Computed values

formula, symmetry, system, method, volume [A^3/atom], lab value
Ba1 Ga1 O1 P1, P3m1, -, PBEsol+D3, 21.4, -
Zn2Cd3S3Te2, R3m, -, PET-OMat-S (machine-learned potential), 27.5, -
Au1 Cs1 Se1, Cmcm, -, r2SCAN, 36.9, volume 35.34 Å³/atom (diffraction)
Al2 Ta1 W5, P-4m2, -, optB88-vdW, 15.9, -
Ga1 W1 Zn2, P4/mmm, -, vdW-DF2, 16.1, -
Cu2 Ge1 Te4 Zn1, I-4, under uniaxial strain of +1% in the [100] direction, r2SCAN, 27.3, -
La1 Lu1 Nb2 O8, I-4, -, MACE-MPA-0 (machine-learned potential), 13.3, -
Ba4ZnAu, P4/mmm, -, r2SCAN, 43.1, -
BiInO3, Cm, -, r2SCAN, 16.2, BiInO3 (Pna21): volume 13.99 Å³/atom (diffraction)
CsRhSe2, R-3m, -, vdW-DF3-opt2, 25.2, -
Ge1 Si2 Sn1, Fmm2, under uniaxial strain of +1% in the [001] direction, LDA, 25.2, -
Mo1 Pd1 Se4, P2_1/c, -, PBEsol, 19.0, -